NaCaZrNbO6 [P21] was studied in r²SCAN, where its volumetric mass density equals 4.62 g/cm3, its decomposition energy (negative if stable) equals -11 meV per atom and its cohesive energy per atom equals 6.42 eV atom⁻¹. Sr2Ca3V3O13 [P1, #1] was studied in HSE06, where its calculated smallest direct gap equals 3.91 eV. Within HSE06+D3, silver(I) iodide [P4/nmm, #129] is found to have a calculated smallest direct gap of 2.36 eV, a calculated energy gap including spin-orbit interaction of 1.76 eV, a volumetric mass density of 6.75 g/cm3 and a decomposition energy (negative if stable) of 32 meV per atom. In experiments on AgI (P63mc), the band gap is 2.8 eV. In experiments on AgI (phase not stated), the density is 5.614 g/cm³ (specific gravity). Ga4SbAsP2 [Pmn21, #31] was studied in HSE06, where its calculated band gap E_g equals 1.37 eV. TaMnSi4 [P4/mmm, #123] was studied in r²SCAN (remark: the magnetic order is undecided), where its magnetization M equals 0.00 μ_B/atom. Within the study of doping limits (r2SCAN, against HSE06's band edges), BiSc3S6 [P21/m, #11] is found to have an n-type pinning energy below the CBM of 0.85 eV, a p-type Fermi-level pinning energy above the valence-band maximum of 0.40 eV and a larger of the n-type and p-type doping limits of 0.85 eV. Within r²SCAN, KTi3Mo10S26 [Pm] (remark: the magnetic order is undecided) is found to have a magnetization M of 0.03 μ_B/atom. NaU2Hf4P7 [P63/mmc] was studied in r²SCAN (remark: the magnetic order is undecided), where its magnetization M equals 0.00 μ_B/atom. Within r²SCAN, the Ru4SnGe2Si (-111) surface [P1, #1] is found to have a specific surface energy of 1.82 J/m^2. Within HSEsol, Ge5TeSe4 [C2/m] is found to have a calculated band gap E_g of 0.19 eV. Within r2SCAN+rVV10, CsZr6Si6Te4Se2I [Cmcm, #63] is found to have a heat of formation of -1.08 eV atom⁻¹. A (10-17) slab of NaFe(CO3)(SeO3) [R3, #146] was studied in r2SCAN+U, where its specific surface energy equals 0.31 J/m^2. zinc diphosphate [C2/c, #15] was studied in HSE06, where its calculated smallest direct gap equals 5.88 eV, its volumetric mass density equals 4.03 g/cm3 and its decomposition energy (negative if stable) equals 20 meV per atom. Experimentally, Zn2P2O7 (C2/c) has a density of 4.1 g/cm³ (α, directly measured density). Mg3Sc2N4 [P-3m1, #164] was studied in r²SCAN, where its volumetric mass density equals 3.38 g/cm3 and its cohesive energy per atom equals 4.80 eV atom⁻¹. Within rev-vdW-DF2, NaIrSn2 [Cmcm, #63] is found to have a volumetric mass density of 8.66 g/cm3, a decomposition energy (negative if stable) of 12 meV per atom and a N(E_F) of 0.40 per eV per atom. Within r²SCAN, Na2Ag3MgTe4 [P-3m1, #164] is found to have a magnetization M of 0.00 μ_B/atom. TaMoCN [Pmm2, #25] was studied in r²SCAN, where its magnetization M equals 0.00 μ_B/atom. Within r2SCAN, of the electrons alone, at long wavelengths, LaSc(BO3)2 [P21] is found to have an optical anisotropy Δn of 0.108 and a refractive index (RI) of 1.923. Al2Ti5N3 [R-3m, #166] was studied in r²SCAN, where its G-modulus equals 132 GPa and its elastic modulus equals 320 GPa. Within PBEsol, RaIrGa4 [Pmma, #51] is found to have a magnetization M of 0.00 μ_B/atom. GaAlSiS4 [I-4, #82] was studied in r²SCAN, where its calculated band gap E_g equals 2.55 eV. Within r²SCAN, CsScS2 [I-42d, #122] is found to have a G-modulus of 5 GPa and an elastic modulus of 14 GPa. Within HSE06, KGdI4 [P2/m, #10] is found to have a magnetization M of 0.00 μ_B/atom. silver tantalate [C2/c, #15] was studied in HSE06, where its mean atomic volume equals 14.8 Å3/atom. Measurements on AgTaO3 (R3c) find a volume of 12.10 Å³/atom (diffraction).